{"formula": "SrSe2", "sg": "Pnnm, orthorhombic", "xc": "r2SCAN", "V/N [Å3/atom]": 33.5}
{"formula": "BaAgPO4", "sg": "I-4, tetragonal", "xc": "SevenNet-0 (machine-learned potential)", "V/N [Å3/atom]": 19.9}
{"formula": "Ta4Ni", "sg": "I4/m, tetragonal", "xc": "HISS", "V/N [Å3/atom]": 16.7}
{"formula": "AgCuSnTe3", "sg": "P21/m, monoclinic", "case": "+1.6% uniaxial strain along [100]", "xc": "PBEsol", "V/N [Å3/atom]": 25.4}
{"formula": "ZrSnO4", "sg": "I41md, tetragonal", "xc": "r2SCAN", "V/N [Å3/atom]": 12.6}
{"formula": "C4H8CuN2O4", "sg": "P21/c, monoclinic", "case": "at 2 GPa", "xc": "r2SCAN+D3(BJ)", "V/N [Å3/atom]": 7.5, "experiment": "C4H8CuN2O4 (P21/c) at ambient pressure: volume 8.43 Å³/atom (298 K, diffraction)"}
{"formula": "SrGeBr6", "sg": "Fm-3m, cubic", "xc": "r2SCAN", "V/N [Å3/atom]": 41.8}
{"formula": "MgCd3ZnS3Se2", "sg": "P1, triclinic", "case": "P1 order with 47% unlike pairs", "xc": "PBEsol", "remark": "doubtful: it relaxed to a cell whose proportions differ from the given one's by over 8%", "V/N [Å3/atom]": 24.3}